Calculated properties

1. (0 1 0)-oriented HfSn$_{2}$GeO$_{8}$ surface (space group Cmmm, no. 65), d$_{slab}$ = 10.0 Å: vdW-DF3-opt2 computed VBM–CBM gap 1.4 eV
2. MoAl intermetallic (space group P4/nmm, no. 129), (1 0 0) surface, d$_{slab}$ = 6.4 Å: HSE computed VBM–CBM gap 0.0 eV
3. Ba$_{3}$AlN$_{3}$ (barium aluminum nitride) (space group P6$_{3}$/m, no. 176): HISS computed VBM–CBM gap 1.5 eV
4. In$_{4}$GaAlN$_{3}$As$_{3}$ (space group Cm, no. 8): HSE computed VBM–CBM gap 0.0 eV
5. MgInBr$_{3}$ (magnesium indium bromide) (space group Pnma, no. 62), (0 1 0) surface, d$_{slab}$ = 3.9 Å: HSEsol computed VBM–CBM gap 4.3 eV
6. PdNiSb (palladium nickel antimonide) (space group F$\bar{4}$3m, no. 216), (1 1 0) surface, d$_{slab}$ = 8.3 Å: HSE computed VBM–CBM gap 0.0 eV
7. ordered Cd$_{2}$Zr$_{0.75}$Ti$_{0.25}$O$_{4}$ (space group P2, no. 3): HSE computed VBM–CBM gap 3.3 eV
8. (10$\bar{1}$0)-oriented 2H delafossite CuAlO$_{2}$ surface, d$_{slab}$ = 4.9 Å: r²SCAN computed VBM–CBM gap 1.7 eV
9. Mg2Pd3Sn2 (space group R3m), (11-20) surface, 6.7 Å film: HSE computed VBM–CBM gap 0.0 eV
10. (0 1 0)-oriented ordered PbS$_{0.75}$Se$_{0.25}$ surface (space group P2$_{1}$/m, no. 11), d$_{slab}$ = 10.5 Å: GGA-PBEsol computed VBM–CBM gap 0.6 eV
11. (1 1 0)-oriented pyrite-type MgTe$_{2}$ surface, d$_{slab}$ = 12.4 Å: GGA-PBEsol computed VBM–CBM gap 0.9 eV
12. ordered Ba$_{0.5}$Sr$_{1.5}$ZrS$_{2}$Te$_{2}$ (space group Amm2, no. 38): SCAN0 computed VBM–CBM gap 1.5 eV
13. BaCaCdSb2 (space group Cmc21): GGA-PBEsol computed VBM–CBM gap 0.2 eV
14. ordered HfSTe$_{0.75}$Se$_{0.25}$, two-dimensional crystal: HSE computed VBM–CBM gap 0.8 eV
15. BeGeSb$_{2}$ (space group I$\bar{4}$2d, no. 122): HISS computed VBM–CBM gap 0.7 eV
16. BiRhO$_{3}$ (bismuth rhodium oxide) (space group Pnma, no. 62), (0 0 1) surface, d$_{slab}$ = 10.6 Å: HSE computed VBM–CBM gap 1.6 eV [lab value: bulk BiRhO3 (Pnma): band gap 1.3 eV (powder, diffuse reflectance)]